Relaxed structures from a DFT study of Bi on S's site in CdS (P63mc)

They can include metastable forms and reference structures, such as a clean host or a free molecule. Learned potentials proposed many of the starting structures, and made any amorphous part.

A periodic cell (BiCd48S47, charge +3), relaxed in r2SCAN+rVV10:
96
Lattice="0 0 13.4722 12.4308 7.1769 0 0 14.3539 0" pbc="T T T"
Cd 10.374 20.327 0.006
Bi 10.759 10.497 1.383
S 8.353 9.62 2.44
S 10.359 13.075 2.448
S 4.159 2.446 2.474
S 2.042 5.923 2.522
S 6.269 5.957 2.487
S 10.407 6.059 2.534
S 0.055 9.545 2.485
S 4.204 9.537 2.475
S 2.033 13.134 2.476
S 6.151 13.213 2.46
S 8.364 16.736 2.477
Cd 2.128 8.349 3.321
Cd 4.13 11.922 3.291
Cd 6.264 15.606 3.299
Cd 8.35 19.132 3.329
Cd 4.178 4.833 3.356
Cd 6.21 8.301 3.365
Cd 8.141 12.045 3.391
Cd 10.426 15.593 3.355
Cd 12.407 19.092 3.358
Cd 10.463 8.362 3.538
Cd 2.46 15.336 3.492
Cd 0.047 4.855 3.573
S 2.084 8.37 5.841
S 4.15 11.964 5.813
S 6.229 15.557 5.82
S 8.302 19.144 5.848
S 2.069 1.212 5.929
S 4.146 4.817 5.867
S 6.246 8.386 5.865
S 8.276 11.976 5.885
S 10.376 15.531 5.859
S 12.411 19.133 5.869
S 0.003 4.766 6.036
S 10.385 8.388 6.011
Cd 4.203 2.432 6.667
Cd 2.118 6.026 6.748
Cd 6.238 5.981 6.679
Cd 0.023 9.562 6.679
Cd 4.145 9.583 6.656
Cd 8.267 9.603 6.741
Cd 2.074 13.108 6.657
Cd 6.182 13.183 6.682
Cd 10.318 13.18 6.749
Cd 8.293 16.753 6.659
Cd 10.351 20.291 6.746
Cd 0.02 2.379 6.856
S 4.221 2.44 9.188
S 6.237 5.958 9.204
S 0.033 9.567 9.205
S 4.143 9.559 9.183
S 2.076 13.07 9.178
S 6.173 13.187 9.208
S 8.306 16.763 9.187
S 2.093 5.993 9.276
S 8.261 9.598 9.277
S 10.322 13.173 9.28
S 10.364 20.327 9.278
S 0.053 2.366 9.455
Cd 2.3 15.418 9.931
Cd 6.179 8.337 9.986
Cd 10.269 8.339 10.039
Cd 4.157 11.922 10.048
Cd 8.215 12.005 10.045
Cd 12.425 12.066 10.029
Cd 6.264 15.568 10.042
Cd 10.376 15.604 9.997
Cd 4.174 4.804 10.069
Cd 2.092 8.399 10.068
Cd 0.004 11.934 10.063
Cd 8.282 19.12 10.069
Cd 0.177 2.293 12.242
S 6.097 8.286 12.527
S 2.267 15.437 12.512
S 10.375 15.685 12.54
S 4.123 4.789 12.599
S 8.308 4.836 12.602
S 2.04 8.341 12.601
S 4.147 11.916 12.581
S 8.231 11.999 12.59
S 6.261 15.578 12.576
S 12.415 19.161 12.595
S 10.335 8.427 12.719
S 12.385 11.956 12.694
Cd 8.026 9.587 13.268
Cd 10.241 13.353 13.265
Cd 6.208 5.933 13.435
Cd 4.094 9.542 13.418
Cd 0.035 9.607 13.431
Cd 2.081 13.08 13.411
Cd 6.148 13.203 13.399
Cd 4.216 16.777 13.407
Cd 8.288 16.809 13.419
Cd 2.086 5.978 13.458

A periodic cell (BiCd48S47, atomic moments summing to 0.7 μB), relaxed in r2SCAN+rVV10:
96
Lattice="0 0 13.4722 12.4308 7.1769 0 0 14.3539 0" pbc="T T T"
Cd 2.037 5.971 0.006
Cd 6.202 5.969 0.009
Cd 0.002 9.569 0.009
Cd 6.223 13.152 0.006
Cd 4.117 16.718 0.004
Bi 0.003 2.396 2.466
S 2.044 6.018 2.537
S 6.174 5.952 2.542
S 4.182 9.527 2.51
S 8.315 9.545 2.53
S 0.003 9.573 2.539
S 2.15 12.983 2.486
S 6.232 13.149 2.538
S 10.276 13.307 2.502
S 4.098 16.698 2.547
S 8.241 16.768 2.507
S 10.325 20.292 2.522
Cd 4.081 4.755 3.337
Cd 8.322 11.952 3.332
Cd 6.21 15.544 3.35
Cd 12.429 19.152 3.334
Cd 8.241 4.772 3.368
Cd 6.232 8.341 3.354
Cd 2.089 8.403 3.355
Cd 4.236 11.876 3.388
Cd 12.311 12.179 3.449
Cd 10.323 15.665 3.385
Cd 2.192 15.269 3.477
Cd 10.183 8.208 3.602
S 4.156 4.79 5.875
S 8.281 4.786 5.902
S 2.088 8.401 5.892
S 6.221 8.365 5.89
S 4.174 11.948 5.914
S 0.006 11.961 5.872
S 8.293 11.968 5.872
S 6.239 15.548 5.886
S 10.358 15.587 5.912
S 12.43 12.044 5.984
S 2.121 15.512 5.989
S 10.322 8.345 6.083
Cd 0.026 2.427 6.639
Cd 2.122 6.018 6.732
Cd 6.214 5.98 6.744
Cd 0.015 9.576 6.735
Cd 4.162 9.559 6.748
Cd 6.234 13.166 6.736
Cd 10.317 13.201 6.749
Cd 4.196 16.769 6.726
Cd 8.235 9.613 6.767
Cd 2.081 13.095 6.756
Cd 8.282 16.758 6.758
Cd 10.368 20.258 6.778
S 0.02 2.403 9.203
S 2.125 6.005 9.258
S 6.217 5.977 9.277
S 0.015 9.567 9.268
S 4.158 9.558 9.281
S 8.259 9.593 9.291
S 2.081 13.103 9.274
S 6.227 13.165 9.269
S 10.321 13.185 9.271
S 4.192 16.772 9.253
S 8.287 16.75 9.286
S 10.37 20.291 9.298
Cd 2.109 15.534 9.943
Cd 0.01 4.823 9.953
Cd 10.361 8.372 9.966
Cd 4.154 4.785 10.145
Cd 8.276 4.783 10.126
Cd 2.08 8.381 10.122
Cd 6.217 8.357 10.128
Cd 0.01 11.941 10.149
Cd 4.176 11.948 10.104
Cd 8.282 11.972 10.146
Cd 6.223 15.545 10.127
Cd 10.371 15.571 10.109
S 0.003 4.856 12.486
S 10.355 8.37 12.511
S 2.145 15.506 12.476
S 4.166 11.953 12.632
S 10.365 15.565 12.635
S 4.126 4.771 12.674
S 8.284 4.798 12.654
S 2.073 8.376 12.652
S 6.231 8.361 12.657
S 8.299 11.951 12.671
S 6.216 15.546 12.655
S 12.427 19.145 12.672
Cd 0.063 2.412 13.158
Cd 10.356 6.03 13.446
Cd 8.329 9.541 13.448
Cd 4.152 9.567 13.447
Cd 2.088 13.178 13.427
Cd 10.394 13.154 13.445
Cd 8.292 16.75 13.445

A periodic cell (BiCd48S47, charge +2, atomic moments summing to 2.1 μB), relaxed in r2SCAN+rVV10:
96
Lattice="0 0 13.4722 12.4308 7.1769 0 0 14.3539 0" pbc="T T T"
Bi 0.017 2.396 2.454
S 4.199 2.433 2.497
S 2.129 5.999 2.48
S 6.244 5.992 2.505
S 0.005 9.558 2.502
S 4.154 9.577 2.467
S 8.263 9.617 2.48
S 2.068 13.114 2.482
S 6.208 13.18 2.505
S 10.315 13.187 2.495
S 8.301 16.75 2.473
S 10.377 20.288 2.496
Cd 2.099 8.417 3.322
Cd 6.188 8.377 3.324
Cd 4.176 11.933 3.33
Cd 4.192 4.82 3.387
Cd 0.012 11.922 3.383
Cd 8.252 11.993 3.383
Cd 6.278 15.558 3.357
Cd 10.348 15.599 3.357
Cd 8.274 19.101 3.354
Cd 0.009 5.291 3.535
Cd 9.926 8.129 3.542
Cd 2.52 15.303 3.539
S 2.073 8.363 5.849
S 4.151 4.792 5.897
S 8.282 4.781 5.876
S 6.224 8.381 5.851
S 4.135 11.963 5.855
S 8.279 11.968 5.894
S 6.218 15.549 5.877
S 10.36 15.554 5.877
S 12.429 19.131 5.894
S 10.342 8.359 5.971
S 12.428 11.98 5.964
S 2.093 15.542 5.967
Cd 0.002 2.391 6.747
Cd 6.226 6.003 6.712
Cd 0.013 9.55 6.71
Cd 4.143 9.566 6.678
Cd 6.191 13.157 6.713
Cd 8.287 16.745 6.725
Cd 4.197 2.422 6.754
Cd 2.115 6.007 6.752
Cd 8.241 9.599 6.754
Cd 2.069 13.103 6.752
Cd 10.309 13.189 6.753
Cd 10.353 20.271 6.756
S 6.231 5.99 9.237
S 0.007 9.56 9.236
S 4.149 9.57 9.21
S 6.21 13.165 9.238
S 8.294 16.747 9.248
S 0.007 2.391 9.294
S 4.174 2.41 9.269
S 2.105 5.995 9.269
S 8.266 9.592 9.27
S 2.073 13.128 9.269
S 10.343 13.169 9.268
S 10.365 20.308 9.271
Cd 0.01 4.836 10.015
Cd 10.316 8.351 10.009
Cd 2.125 15.522 10.013
Cd 4.179 4.801 10.085
Cd 2.087 8.399 10.065
Cd 6.195 8.373 10.066
Cd 0.002 11.932 10.086
Cd 4.164 11.942 10.064
Cd 8.268 11.985 10.086
Cd 6.238 15.543 10.077
Cd 10.367 15.568 10.072
Cd 8.276 19.13 10.077
S -0.001 4.846 12.589
S 4.154 4.788 12.62
S 8.275 4.783 12.61
S 10.302 8.336 12.585
S 2.069 8.388 12.598
S 6.207 8.363 12.599
S 0 11.958 12.621
S 4.163 11.958 12.597
S 8.285 11.971 12.621
S 2.135 15.52 12.587
S 6.226 15.541 12.61
S 10.368 15.563 12.605
Cd 0.001 2.385 12.813
Cd 2.104 6.008 13.397
Cd 6.222 5.985 13.441
Cd 0.002 9.567 13.437
Cd 4.146 9.569 13.404
Cd 8.25 9.585 13.397
Cd 2.086 13.117 13.4
Cd 6.214 13.162 13.44
Cd 10.332 13.189 13.418
Cd 8.292 16.746 13.406
Cd 4.188 16.762 13.421
Cd 10.35 20.293 13.419

A periodic cell (BiCd48S47, charge +3), relaxed in r2SCAN+rVV10:
96
Lattice="0 0 13.4722 12.4308 7.1769 0 0 14.3539 0" pbc="T T T"
Cd 10.33 13.149 0.067
Bi 1.466 3.564 1.474
S 2.137 5.963 2.378
S 4.053 2.446 2.514
S 6.297 6.017 2.468
S 10.391 5.999 2.497
S 4.047 9.508 2.471
S 8.247 9.658 2.496
S 2.025 13.172 2.479
S 6.12 13.168 2.512
S 8.251 16.717 2.478
S 12.363 16.735 2.51
S 10.345 13.121 2.586
Cd 6.164 8.412 3.292
Cd 4.081 11.889 3.31
Cd 8.319 19.092 3.301
Cd 4.278 4.897 3.392
Cd 1.972 8.431 3.41
Cd 8.198 12.048 3.395
Cd 6.22 15.536 3.358
Cd 10.307 15.53 3.372
Cd 12.428 19.111 3.371
Cd 9.919 8.182 3.534
Cd 12.166 11.685 3.57
Cd 2.408 15.284 3.672
S 8.259 4.779 5.827
S 6.188 8.372 5.817
S 4.107 11.969 5.836
S 4.125 4.798 5.884
S 2.039 8.353 5.901
S 8.259 11.989 5.906
S 10.319 15.542 5.889
S 6.174 15.555 5.868
S 12.42 19.143 5.877
S 10.329 8.392 5.966
S 12.381 11.944 6.029
S 2.03 1.202 6.073
Cd 2.072 5.978 6.739
Cd 6.219 5.999 6.686
Cd 4.138 9.579 6.666
Cd 8.192 9.604 6.708
Cd 6.165 13.159 6.707
Cd 12.382 16.75 6.687
Cd 8.257 16.756 6.696
Cd 10.322 20.286 6.684
Cd 4.171 2.429 6.75
Cd 2.057 13.084 6.779
Cd 10.289 13.196 6.792
Cd 12.372 9.575 6.87
S 6.255 5.997 9.213
S 4.139 9.577 9.191
S 8.198 9.623 9.226
S 6.199 13.158 9.233
S 8.277 16.726 9.224
S 12.373 16.754 9.212
S 10.355 20.273 9.205
S 4.162 2.416 9.27
S 2.11 5.989 9.286
S 2.067 13.106 9.292
S 10.358 13.151 9.326
S 12.386 9.535 9.467
Cd 2.04 8.437 9.947
Cd 0.03 4.861 10.034
Cd 10.128 8.264 9.973
Cd 2.174 15.479 10.027
Cd 4.217 4.808 10.054
Cd 6.167 8.367 10.067
Cd 4.168 11.933 10.081
Cd 8.253 11.991 10.104
Cd 6.228 15.533 10.054
Cd 10.335 15.566 10.097
Cd 8.282 19.101 10.059
Cd 12.411 19.11 10.098
Cd 12.286 9.486 12.262
S 10.171 8.312 12.55
S 2.027 8.564 12.494
S 2.074 1.206 12.634
S 4.199 4.783 12.594
S 6.16 8.377 12.6
S 4.154 12.007 12.612
S 8.3 11.981 12.632
S 6.251 15.523 12.592
S 10.362 15.495 12.628
S 8.301 19.109 12.591
S 12.412 19.149 12.624
S 0.073 4.8 12.8
Cd 2.301 6.266 13.235
Cd 6.274 5.992 13.407
Cd 4.128 9.626 13.409
Cd 8.187 9.611 13.429
Cd 2.059 13.138 13.397
Cd 4.24 16.729 13.365
Cd 8.31 16.729 13.415
Cd 10.345 20.307 13.432
Cd 6.229 13.155 13.459
Cd 12.36 16.766 13.458

A periodic cell (BiCd24S23, atomic moments summing to 0.7 μB), relaxed in r2SCAN+rVV10:
48
Lattice="8.2872 0 -6.7361 -4.1436 7.1769 -6.7361 4.1436 7.1769 6.7361" pbc="T T T"
Cd 4.202 4.804 -10.076
Cd 1.964 8.162 -9.846
S 4.164 4.793 -7.55
S 6.211 8.345 -7.421
S 2.001 8.363 -7.369
Cd 4.118 9.628 -6.795
Cd 2.072 5.918 -6.705
Cd 6.229 5.928 -6.618
S -2.019 5.883 -4.298
S 4.288 2.376 -4.243
Bi 8.32 2.38 -4.248
S 2.167 5.966 -4.185
S 4.108 9.58 -4.236
S 8.292 9.608 -4.199
S 6.211 13.07 -4.157
S 6.204 6.073 -4.119
S -0.078 9.562 -4.14
Cd 0.084 4.766 -3.488
Cd 2.054 8.375 -3.423
Cd 6.194 8.47 -3.367
Cd 4.094 11.929 -3.374
Cd 4.218 4.734 -3.336
Cd 8.324 4.98 -3.268
Cd -1.909 8.096 -3.156
S 2.117 1.184 -1.015
S -0.045 4.862 -0.969
S 2.031 8.385 -0.88
S 10.348 8.37 -0.935
S 4.106 4.764 -0.81
S 6.206 8.397 -0.826
S -0.039 11.982 -0.843
S 4.129 11.974 -0.843
S 8.294 4.875 -0.735
Cd 0.04 2.421 -0.283
Cd 2.014 5.98 -0.057
Cd 4.1 9.567 -0.066
Cd 2.039 13.202 -0.095
Cd 6.16 5.993 -0.014
Cd 0.006 9.605 0.011
Cd 8.314 9.557 -0.047
Cd 4.028 2.397 0.07
Cd 10.383 6.056 0.057
S 6.191 5.953 2.518
S 2.099 6.066 2.469
S 4.209 9.556 2.465
Cd 6.312 8.375 3.196
Cd 2.103 8.436 3.284
Cd 4.093 4.813 3.362

A periodic cell (BiCd24S23, charge +3), relaxed in HSE06 with forces of up to 0.22 eV/Å left:
48
Lattice="8.2872 0 -6.7361 -4.1436 7.1769 -6.7361 4.1436 7.1769 6.7361" pbc="T T T"
Cd 2.236 8.329 -9.945
S 4.138 4.783 -7.56
S 6.255 8.469 -7.62
S 2.178 8.362 -7.497
Cd 6.152 6.123 -6.905
Cd 2.078 5.964 -6.696
Cd 0.096 9.571 -6.742
Cd 6.307 13.142 -6.66
Cd 4.191 9.578 -6.64
Bi 6.686 3.313 -5.392
S 4.322 2.431 -4.311
S 6.291 5.844 -4.293
S -2.053 5.921 -4.204
S 2.084 6.015 -4.168
S 0.121 9.59 -4.223
S 4.259 9.503 -4.142
S 8.345 9.517 -4.138
S 6.284 13.198 -4.148
Cd 0.049 4.779 -3.436
Cd 4.1 4.823 -3.343
Cd -1.612 8.156 -3.298
Cd 6.296 8.317 -3.325
Cd 2.171 8.397 -3.288
Cd 0.089 11.939 -3.281
Cd 4.283 11.881 -3.284
Cd 8.296 11.925 -3.348
Cd 8.412 4.778 -3.202
Cd 0.241 2.242 -1.231
S 2.332 1.046 -0.946
S 4.163 4.74 -0.854
S 0.013 4.726 -0.767
S 8.377 4.765 -0.756
S 6.157 8.223 -0.813
S 2.081 8.317 -0.756
S 10.413 8.383 -0.754
S 0.042 11.937 -0.776
S 4.219 11.853 -0.754
Cd 8.122 9.543 -0.197
Cd 6.241 5.841 0.021
Cd 2.131 5.924 0.022
Cd 2.141 13.055 -0.014
Cd 4.144 9.485 0.071
Cd 0.059 9.563 0.067
S 6.338 5.805 2.529
S 2.141 5.868 2.559
S 4.304 9.457 2.713
Cd 6.503 8.148 3.245
Cd 2.085 8.255 3.318

A periodic cell (BiCd24S23, charge +2, net moment 3 μB), relaxed in HSE06:
48
Lattice="8.2872 0 -6.7361 -4.1436 7.1769 -6.7361 4.1436 7.1769 6.7361" pbc="T T T"
Cd 4.155 4.766 -10.061
Cd 1.62 8.118 -9.918
S 4.134 4.78 -7.552
S 2.049 8.348 -7.51
S 6.23 8.36 -7.519
Cd 4.137 9.56 -6.767
Cd 2.064 5.934 -6.698
Cd 6.184 5.952 -6.721
Cd 8.307 9.584 -6.702
Cd 6.232 13.141 -6.718
Bi 8.293 2.384 -4.279
S 4.147 9.575 -4.25
S 4.127 2.434 -4.243
S -2.083 5.945 -4.237
S 2.08 6.001 -4.181
S 6.171 6.012 -4.199
S 0.057 9.611 -4.196
S 8.269 9.573 -4.184
S 6.223 13.108 -4.197
Cd 0.022 4.786 -3.433
Cd 2.133 8.386 -3.358
Cd 6.183 8.42 -3.358
Cd 4.132 11.914 -3.357
Cd 4.125 4.799 -3.329
Cd 0.031 11.988 -3.319
Cd 8.299 5.315 -3.19
Cd -1.6 8.112 -3.185
S 2.128 1.164 -0.876
S -0.017 4.83 -0.872
S 10.3 8.327 -0.885
S 4.139 4.776 -0.821
S 8.276 4.796 -0.787
S 2.058 8.383 -0.832
S 6.195 8.353 -0.833
S 4.153 11.943 -0.831
S -0.009 11.958 -0.812
Cd -0.006 2.373 -0.665
Cd 2.08 5.994 -0.056
Cd 8.252 9.563 -0.051
Cd 4.134 2.418 0.02
Cd 6.177 5.985 0.029
Cd 4.136 9.555 -0.004
Cd 2.081 13.123 -0.045
S 2.126 5.981 2.488
S 6.235 5.967 2.548
S 4.149 9.564 2.549
Cd 2.054 8.382 3.289
Cd 6.225 8.355 3.298

A periodic cell (BiCd24S23, charge +1, net moment 2 μB), relaxed in HSE06:
48
Lattice="8.2872 0 -6.7361 -4.1436 7.1769 -6.7361 4.1436 7.1769 6.7361" pbc="T T T"
Cd 4.155 4.8 -10.081
Cd 1.702 8.237 -9.901
S 4.146 4.795 -7.562
S 6.221 8.352 -7.587
S 2.067 8.359 -7.468
Cd 4.164 9.596 -6.774
Cd 2.068 5.934 -6.699
Cd 6.211 5.96 -6.714
Cd 8.28 9.58 -6.745
Cd 6.237 13.193 -6.698
Bi 8.314 2.421 -4.264
S 4.128 2.456 -4.258
S -2.026 5.868 -4.249
S 2.065 5.992 -4.176
S 6.159 6.08 -4.195
S 0.06 9.612 -4.185
S 4.148 9.592 -4.24
S 8.267 9.606 -4.217
S 6.224 13.174 -4.17
Cd 0.05 4.727 -3.374
Cd 2.131 8.383 -3.362
Cd 6.201 8.453 -3.35
Cd 4.133 11.949 -3.387
Cd 4.146 4.827 -3.35
Cd -1.715 8.125 -3.316
Cd 8.198 5.045 -3.19
S 2.207 1.122 -0.952
S 10.326 8.347 -0.917
S 4.167 11.936 -0.855
S -0.013 4.751 -0.83
S 4.123 4.784 -0.828
S 2.05 8.361 -0.831
S 6.206 8.374 -0.825
S -0.019 11.974 -0.811
S 8.278 4.846 -0.709
Cd 0.076 2.265 -0.446
Cd 8.291 9.572 -0.064
Cd 4.136 2.422 0.033
Cd 2.049 5.97 -0.011
Cd 6.158 5.997 0.028
Cd 4.125 9.558 -0.019
Cd 2.094 13.116 -0.05
S 2.038 5.969 2.524
S 6.196 5.954 2.546
S 4.142 9.534 2.523
Cd 6.232 8.353 3.248
Cd 2.033 8.37 3.274
Cd 4.106 4.828 3.406

A periodic cell (BiCd24S23, net moment 1 μB), relaxed in HSE06:
48
Lattice="8.2872 0 -6.7361 -4.1436 7.1769 -6.7361 4.1436 7.1769 6.7361" pbc="T T T"
Cd 4.194 4.814 -10.093
Cd 1.817 8.236 -9.88
S 4.162 4.782 -7.566
S 6.257 8.327 -7.452
S 2.035 8.363 -7.42
Cd 4.171 9.58 -6.794
Cd 2.083 5.927 -6.719
Cd 6.239 5.921 -6.672
Cd -0.071 9.565 -6.661
S 4.166 2.409 -4.252
Bi 8.338 2.411 -4.253
S -2.01 5.878 -4.273
S 2.125 5.98 -4.199
S 6.152 6.089 -4.161
S 4.126 9.597 -4.237
S 8.288 9.613 -4.206
S 6.228 13.148 -4.17
S -0.011 9.552 -4.142
Cd 0.069 4.752 -3.457
Cd 2.097 8.377 -3.386
Cd 6.199 8.473 -3.374
Cd 4.129 11.953 -3.392
Cd 4.172 4.774 -3.338
Cd 8.212 5.004 -3.232
Cd -1.928 8.15 -3.217
S 2.124 1.174 -0.956
S 10.319 8.336 -0.957
S -0.013 4.827 -0.944
S 4.15 11.963 -0.858
S 4.123 4.758 -0.811
S 2.071 8.367 -0.848
S 6.212 8.373 -0.839
S -0.015 11.971 -0.832
S 8.286 4.839 -0.72
Cd -0.005 2.381 -0.291
Cd 8.309 9.549 -0.063
Cd 2.068 13.176 -0.062
Cd 2.036 5.964 -0.032
Cd 6.167 5.987 0.013
Cd 10.383 6.022 0.031
Cd 0.028 9.588 0.003
Cd 4.137 9.571 -0.046
S 2.054 5.98 2.501
S 6.19 5.955 2.538
S 4.166 9.542 2.483
Cd 2.067 8.376 3.26
Cd 6.242 8.358 3.263
Cd 4.103 4.786 3.374

A periodic cell (BiCd24S23, charge -1), relaxed in HSE06:
48
Lattice="8.2872 0 -6.7361 -4.1436 7.1769 -6.7361 4.1436 7.1769 6.7361" pbc="T T T"
Cd 4.175 4.856 -10.091
Cd 1.929 8.302 -10.016
S 4.163 4.78 -7.557
S 1.996 8.337 -7.472
S 6.259 8.322 -7.458
Cd 4.13 9.554 -6.858
Cd 2.067 5.936 -6.738
Cd 6.245 5.924 -6.662
Cd -0.071 9.541 -6.669
Cd 6.222 13.193 -6.665
S 4.154 9.563 -4.278
S 4.071 2.388 -4.244
Bi 8.298 2.395 -4.209
S -2.021 5.936 -4.244
S 2.154 5.966 -4.209
S 0.095 9.558 -4.152
S 8.282 9.642 -4.201
S 6.202 6.05 -4.145
S 6.169 13.088 -4.147
Cd 0.065 4.798 -3.463
Cd 4.203 4.737 -3.353
Cd 2.156 8.35 -3.382
Cd 6.214 8.445 -3.386
Cd 4.093 11.905 -3.386
Cd 8.333 4.961 -3.272
Cd -1.918 8.288 -3.26
S -0.014 4.83 -0.951
S 2.091 1.168 -0.937
S 10.307 8.334 -0.937
S 4.121 4.746 -0.819
S 2.068 8.359 -0.845
S 6.202 8.366 -0.847
S 4.123 11.947 -0.846
S -0.03 11.972 -0.826
S 8.283 4.835 -0.733
Cd -0.019 2.394 -0.205
Cd 2.038 5.949 -0.025
Cd 6.169 5.976 0.007
Cd 8.301 9.549 -0.029
Cd 0.018 9.584 0.007
Cd 4.133 9.558 -0.027
Cd 2.051 13.177 -0.029
S 6.176 5.941 2.535
S 2.117 6.07 2.494
S 4.153 9.582 2.496
Cd 6.194 8.334 3.288
Cd 2.062 8.437 3.293
Cd 4.088 4.77 3.373

A periodic cell (BiCd24S23, charge +2, net moment 1 μB), relaxed in HSE06 with forces of up to 0.20 eV/Å left:
48
Lattice="8.2872 0 -6.7361 -4.1436 7.1769 -6.7361 4.1436 7.1769 6.7361" pbc="T T T"
Cd 4.162 4.837 -10.08
Cd 1.686 8.239 -9.919
S 4.158 4.752 -7.576
S 2.098 8.379 -7.521
S 6.269 8.328 -7.399
Cd 2.102 5.949 -6.76
Cd 6.221 5.896 -6.709
Cd -0.005 9.532 -6.676
Cd 4.185 9.558 -6.749
Cd 6.292 13.136 -6.689
S 4.137 2.431 -4.277
Bi 8.81 2.803 -4.326
S -2.121 6.02 -4.3
S 2.125 5.98 -4.241
S 6.098 6.063 -4.187
S 0.137 9.462 -4.167
S 8.249 9.618 -4.203
S 4.121 9.65 -4.213
S 6.232 13.207 -4.175
Cd -0.004 4.841 -3.616
Cd 2.078 1.233 -3.396
Cd 6.145 8.477 -3.384
Cd 4.095 12.019 -3.393
Cd 4.107 4.765 -3.298
Cd 2.201 8.31 -3.3
Cd -0.025 11.82 -3.332
Cd -1.698 8.16 -3.097
Cd 8.044 5.478 -2.875
S -0.101 4.832 -1.09
S 2.09 1.236 -0.887
S 6.215 8.335 -0.862
S 10.331 8.297 -0.928
S 4.146 11.991 -0.856
S 4.12 4.733 -0.787
S 2.095 8.272 -0.764
S 0 11.93 -0.83
S 8.241 4.86 -0.554
Cd -0.058 2.458 -0.329
Cd 1.962 5.842 -0.116
Cd 8.279 9.535 -0.081
Cd 4.153 9.582 -0.12
Cd 2.061 13.202 -0.107
Cd 0.077 9.56 0.007
Cd 6.067 6.022 0.135
S 1.771 5.084 2.379
S 4.188 9.582 2.423
S 6.094 6.002 2.631
Cd 2.094 8.809 3.398

A periodic cell (BiCd24S23, charge +3), relaxed in DD-RSH-CAM:
48
Lattice="8.2872 0 -6.7361 -4.1436 7.1769 -6.7361 4.1436 7.1769 6.7361" pbc="T T T"
Cd 2.236 8.324 -9.946
S 4.132 4.787 -7.565
S 6.253 8.479 -7.626
S 2.18 8.365 -7.497
Cd 6.153 6.128 -6.912
Cd 2.075 5.968 -6.697
Cd 0.1 9.572 -6.739
Cd 6.306 13.143 -6.66
Cd 4.192 9.582 -6.637
Bi 6.706 3.302 -5.393
S 4.33 2.428 -4.314
S 6.297 5.838 -4.296
S -2.059 5.925 -4.203
S 2.082 6.019 -4.167
S 0.123 9.593 -4.221
S 4.259 9.502 -4.14
S 8.344 9.513 -4.136
S 6.279 13.198 -4.148
Cd 0.045 4.784 -3.435
Cd 8.293 11.923 -3.354
Cd 4.097 4.825 -3.343
Cd -1.633 8.172 -3.311
Cd 6.294 8.312 -3.326
Cd 2.171 8.399 -3.285
Cd 0.088 11.941 -3.281
Cd 4.283 11.878 -3.28
Cd 8.417 4.774 -3.204
Cd 0.248 2.242 -1.231
S 2.343 1.042 -0.947
S 4.163 4.74 -0.854
S 0.011 4.726 -0.768
S 8.378 4.766 -0.758
S 6.15 8.217 -0.812
S 2.081 8.315 -0.751
S 10.415 8.385 -0.753
S 0.04 11.937 -0.776
S 4.219 11.85 -0.749
Cd 8.121 9.54 -0.207
Cd 6.242 5.837 0.023
Cd 2.128 5.922 0.022
Cd 2.141 13.054 -0.013
Cd 4.143 9.483 0.08
Cd 0.059 9.565 0.067
S 6.339 5.801 2.531
S 2.14 5.867 2.558
S 4.304 9.459 2.722
Cd 6.504 8.147 3.243
Cd 2.085 8.254 3.322

A periodic cell (BiCd24S23, charge +2, net moment 3 μB), relaxed in DD-RSH-CAM:
48
Lattice="8.2872 0 -6.7361 -4.1436 7.1769 -6.7361 4.1436 7.1769 6.7361" pbc="T T T"
Cd 4.155 4.764 -10.062
Cd 1.607 8.111 -9.911
S 4.134 4.78 -7.552
S 2.051 8.348 -7.507
S 6.228 8.362 -7.517
Cd 4.137 9.56 -6.763
Cd 2.065 5.934 -6.697
Cd 6.182 5.954 -6.721
Cd 8.306 9.585 -6.701
Cd 6.231 13.139 -6.718
Bi 8.294 2.385 -4.285
S 4.128 2.436 -4.245
S -2.086 5.945 -4.239
S 2.078 6.003 -4.179
S 6.169 6.011 -4.2
S 0.058 9.613 -4.197
S 4.148 9.575 -4.249
S 8.268 9.57 -4.183
S 6.225 13.107 -4.197
Cd 0.021 4.788 -3.434
Cd 2.133 8.388 -3.359
Cd 6.181 8.419 -3.359
Cd 4.133 11.913 -3.358
Cd 4.123 4.8 -3.33
Cd 0.032 11.989 -3.319
Cd 8.299 5.329 -3.185
Cd -1.587 8.105 -3.18
S 2.131 1.163 -0.877
S -0.018 4.832 -0.872
S 10.298 8.324 -0.886
S 4.139 4.776 -0.821
S 8.275 4.793 -0.785
S 2.058 8.384 -0.832
S 6.194 8.352 -0.833
S 4.155 11.942 -0.831
S -0.009 11.957 -0.811
Cd -0.006 2.373 -0.687
Cd 2.081 5.995 -0.058
Cd 8.251 9.564 -0.052
Cd 4.135 2.419 0.02
Cd 6.178 5.984 0.03
Cd 4.136 9.555 -0.002
Cd 2.081 13.121 -0.047
S 2.128 5.979 2.486
S 6.238 5.968 2.55
S 4.15 9.564 2.553
Cd 2.054 8.38 3.288
Cd 6.227 8.355 3.297

A periodic cell (BiCd24S23, charge +1, net moment 2 μB), relaxed in DD-RSH-CAM:
48
Lattice="8.2872 0 -6.7361 -4.1436 7.1769 -6.7361 4.1436 7.1769 6.7361" pbc="T T T"
Cd 4.155 4.799 -10.081
Cd 1.691 8.232 -9.893
S 4.145 4.796 -7.562
S 6.22 8.353 -7.587
S 2.068 8.358 -7.462
Cd 4.165 9.596 -6.772
Cd 2.068 5.933 -6.698
Cd 6.211 5.961 -6.715
Cd 8.279 9.58 -6.745
Cd 6.238 13.194 -6.696
Bi 8.313 2.423 -4.27
S 4.128 2.458 -4.26
S -2.026 5.863 -4.251
S 2.063 5.994 -4.174
S 6.156 6.081 -4.196
S 0.061 9.614 -4.184
S 4.149 9.592 -4.24
S 8.266 9.606 -4.217
S 6.224 13.174 -4.168
Cd 0.05 4.726 -3.373
Cd 4.144 4.827 -3.351
Cd 2.132 8.384 -3.362
Cd 4.134 11.948 -3.388
Cd -1.703 8.116 -3.313
Cd 6.2 8.455 -3.35
Cd 8.196 5.062 -3.179
S 2.215 1.119 -0.957
S 10.323 8.346 -0.92
S 4.168 11.935 -0.856
S -0.014 4.751 -0.829
S 4.123 4.783 -0.828
S 2.05 8.362 -0.831
S 6.205 8.374 -0.823
S -0.019 11.974 -0.81
S 8.278 4.846 -0.701
Cd 0.079 2.261 -0.466
Cd 8.29 9.573 -0.066
Cd 2.094 13.115 -0.051
Cd 4.137 2.423 0.035
Cd 2.049 5.971 -0.013
Cd 6.156 5.997 0.029
Cd 4.125 9.558 -0.017
S 2.037 5.967 2.523
S 6.197 5.953 2.548
S 4.141 9.534 2.526
Cd 6.233 8.353 3.244
Cd 2.031 8.368 3.272
Cd 4.106 4.829 3.406
